Computed values

ZnSe, -1.2% uniaxial strain parallel to [110]
functional: PBEsol
ρ: 5.376 g/cm^3
mean nearest-neighbor separation: 2.435 Å
shortest Se nearest-neighbour distance: 2.435 Å
longest Se–neighbour distance in the first coordination sphere: 2.440 Å
⟨ε_⊥⟩: 0.357 %
measured: unstrained ZnSe (zincblende, F-43m): density = 5.27 g/cm³

NbReS4, 2D sheet
functional: PBEsol
E_vac − E_CBM: 4.41 eV

RbKFeF5 (space group C2/m)
functional: PBE+U
average volume per atom: 16.8 Å³ per atom

NiFe (space group P2/m), shear strain of +0.75% between the [100] and [010] directions
functional: EAM (force field)
total energy per atom referenced to zero strain: 0.476 meV per atom
τ_shear: 1.919 GPa

Sc2Nb2CN3 (space group R-3m)
functional: PBEsol
formation energy per atom: -1.29 eV/atom

NbMnCoGa (space group F-43m)
functional: SevenNet-l3i5 (machine-learned potential)
remark: without LO-TO splitting
maximum zone-center phonon frequency (no LO-TO splitting): 224 cm⁻¹

PtCu4Al2 (space group R3m), +1.6% uniaxial deformation along [0001], cell otherwise fixed
functional: PBEsol
density of states N(E) averaged over approximately E_F ± 0.2 eV: 0.337 states/eV per atom
total energy per atom referenced to zero strain: 2.025 meV per atom
uniaxial stress (tension positive): 3.498 GPa

SnPb3S4 (space group Pm-3m), lattice fixed to that of SnPb3Se4
functional: LDA
softest optical mode frequency at q = 0 (negative if unstable): -113.2 cm⁻¹

Cr2PBr2I (space group Pmm2), (110)-layered antiferromagnetic order
functional: LDA
density of states N(E) averaged over approximately E_F ± 0.4 eV: 0.597 states/eV per atom
maximum site-projected spin moment: 2.790 μ_B

wurtzite CdO
functional: r2SCAN
calculated E_g: 0.16 eV
measured: CdO (rock-salt, Fm-3m): band gap = 0.8 eV (298 K, indirect)

MnAl (space group Pm-3m)
functional: r2SCAN
remark: doubtful
average volume per atom: 14.0 Å³ per atom

In2Ga2P3As (space group R3m), +1.5% uniaxial strain along [0001]
functional: r2SCAN
average volume per atom: 23.8 Å³ per atom

Hf2NbCN2 (space group P-3m1)
functional: r2SCAN
formation energy per atom: -1.49 eV/atom

Ga4Al2P3Sb3 (space group P-4m2)
functional: HSE06@PBE
calculated E_g: 0.88 eV

AgIn (space group P-6m2), +1% biaxial strain in the (11-20) plane
functional: LDA (VWN)
density of states N(E) averaged over approximately E_F ± 0.2 eV: 0.283 states/eV per atom
average Fermi velocity: 11.46 10⁵ m/s

tetragonal BaTiO3 (space group P4mm), biaxially strained by -0.5% in the (001) plane
functional: PBEsol
softest optical mode frequency at q = 0 (negative if unstable): -55.08 cm⁻¹
relative permittivity ε_r (electronic contribution, averaged over directions): 6.141
static refractive index n(0) averaged over directions: 2.478
double refraction (n_e − n_o): -0.172
measured: unstrained BaTiO3 (P4mm): electronic permittivity = 5.76 (square of refractive index), size of the birefringence = 0.064 (single crystal, at 600 nm); unstrained BaTiO3 (perovskite, P4mm): refractive index = 2.4

Pb2HgI6 (space group P3m1)
functional: PBEsol+D3
electron effective mass m*: 0.54 m_0

ThMoB4 (space group Cmmm)
functional: LAK
remark: doubtful: it includes the strain energy of another functional's geometry
formation energy per atom: -0.58 eV/atom

InGa3Al2N6 (space group Cm), +2% uniaxial strain parallel to [010]
functional: PET-OMAD-S+D3(BJ) (machine-learned potential)
total energy per atom referenced to zero strain: 3.510 meV per atom
uniaxial stress (tension positive): 4.888 GPa

Sb2RuFeO6 (space group C2/m), 20 GPa
functional: r2SCAN
remark: doubtful
maximum site-projected spin moment: 2.090 μ_B

Si3CGe2 (space group P3m1), biaxially strained by -0.5% in the (10-10) plane
functional: PBEsol
unit-cell parameter c: 9.034 Å
ρ: 3.886 g/cm^3
mean nearest-neighbor separation: 2.141 Å
shortest Ge nearest-neighbour distance: 2.296 Å
longest Ge–neighbour distance in the first coordination sphere: 2.368 Å
relative change in the (10-10) interplanar spacing: 0.376 %

Ge2Ga2S5 (space group P-3m1)
functional: PBE
remark: doubtful: it includes the strain energy of another functional's geometry
formation energy per atom: -0.38 eV/atom

SnGeSe4, 2D sheet, in-plane ε_xx = ε_yy = -2.4%
functional: PBEsol
IP: 5.45 eV

Cd2STe (space group P-4m2), biaxially strained by +0.5% in the (110) plane
functional: LDA
calculated direct gap E_g,dir: 0.495 eV

MoMnP2 (space group P-3m1)
functional: PET-OMat-S (machine-learned potential)
remark: without LO-TO splitting
maximum zone-center phonon frequency (no LO-TO splitting): 444 cm⁻¹

WNb3Te8 (space group Imm2)
functional: rev-vdW-DF2
average volume per atom: 26.3 Å³ per atom

Cs2SnGeBr6 (space group P4/m)
functional: MACE-MPA-0 (machine-learned potential)
average volume per atom: 38.2 Å³ per atom

TiSnS4, 2D sheet
functional: PW91
IP: 6.46 eV

Al8Te4Se3S (space group P3m1)
functional: PBE+D3(BJ)
formation energy per atom: -0.46 eV/atom

CdZnSSe (space group Pmm2), biaxially strained by +1.5% in the (100) plane
functional: r2SCAN
softest optical mode frequency at q = 0 (negative if unstable): 62.69 cm⁻¹

ScAlN2 (space group P4/mmm)
functional: HSE03
calculated E_g: 1.60 eV

marcasite FeS2 (space group Pnnm), biaxially strained by +1.5% in the (001) plane
functional: LDA
average volume per atom: 13.0 Å³ per atom
measured: unstrained FeS2 (Pnnm): volume = 13.61 Å³/atom (diffraction)